Calculated properties

## Ni3CoSi4 (P2_1/m, monoclinic)
r²SCAN results
bulk modulus: 190 GPa

## RhLa2Si3 (P6/mmm, hexagonal)
r²SCAN results
bulk modulus: 100 GPa

## Bi6NbO12 (R-3)
r²SCAN results
bulk modulus: 76 GPa

## PdMg2Ca (Cmcm, orthorhombic)
r²SCAN results
bulk modulus: 46 GPa

## Tl2Ag2ThSe4 (C2/m)
r²SCAN results
bulk modulus: 35 GPa

## copper metavanadate (P-1, triclinic)
r²SCAN results
bulk modulus: 42 GPa

## 4H-zinc(II) sulfide
r²SCAN results
bulk modulus: 78 GPa
observed: ZnS (sphalerite, F-43m): bulk modulus = 76.9 GPa

## Cu3SiO4 (Cmme, orthorhombic)
r²SCAN results
bulk modulus: 105 GPa

## monoclinic magnesium tungsten oxide
r2SCAN+rVV10 results
bulk modulus: 155 GPa
observed: bulk modulus = 144 GPa (single crystal, high-pressure single-crystal diffraction of Macavei and Schulz)

## Sc4Fe3Ga16 (P4/mmm)
r²SCAN results
bulk modulus: 94 GPa

## CdAg2SiSe4 (I-42m, tetragonal)
r2SCAN+rVV10 results
bulk modulus: 57 GPa

## antiperovskite TlCa3N
r²SCAN results
bulk modulus: 53 GPa